* AgInSe2 in P42/m: DD-r²SCANH theoretical lowest direct band-gap energy E_dir 4.338 eV [experimental value: AgInSe2 (chalcopyrite, I-42d): band gap 1.24 eV (direct)]
* triclinic C₁₄H₁₂Cl₆Si₂ in P-1, +1.5% biaxial strain in (001), no Poisson relaxation: B3LYP theoretical lowest direct band-gap energy E_dir 5.645 eV
* rhombohedral Be2 Cd1 S2 Se1 in R3m: HSE06 hybrid DFT theoretical lowest direct band-gap energy E_dir 2.038 eV
* monoclinic scandium oxide fluoride, (001)-plane biaxial strain: +2%: GLLB-SC theoretical lowest direct band-gap energy E_dir 7.529 eV
* Al4As3Sb in R3m: HSE06 hybrid DFT theoretical lowest direct band-gap energy E_dir 1.469 eV
* Ta2O5 in C2/m, -1.5% biaxial strain in the (010) plane: DFT (PBEsol) theoretical lowest direct band-gap energy E_dir 3.276 eV [experimental value: unstrained Ta2O5 (Amm2): band gap 4.0 eV (powder, diffuse reflectance)]
* zincite (zinc monoxide): DFT (PBEsol) theoretical lowest direct band-gap energy E_dir 0.681 eV [experimental value: band gap 3.37 eV (powder, 10 K, photoluminescence)]
* La2BiScSe6 in Fm-3m, at 1 GPa: HSEsol theoretical lowest direct band-gap energy E_dir 1.343 eV
* monoclinic Ca2 Cd1 Mg1 P4 Sr2 in Cm, -1% uniaxial strain parallel to [100]: evGW0@PBEsol theoretical lowest direct band-gap energy E_dir 2.160 eV
* monoclinic C₆H₁₂ in P2₁/c: non-SCC DFTB+LJ (tight binding) theoretical lowest direct band-gap energy E_dir 15.00 eV
* C3I3As3 in R-3c, at 3 GPa: SOGGA theoretical lowest direct band-gap energy E_dir 1.033 eV
* cubic trisilver arsenate (Ag₃AsO₄) in P-43n: TASK theoretical lowest direct band-gap energy E_dir 0.823 eV [experimental value: optical gap 1.55 eV (from a Tauc plot for direct transitions, at an unstated temperature, by diffuse reflectance, on a powder)]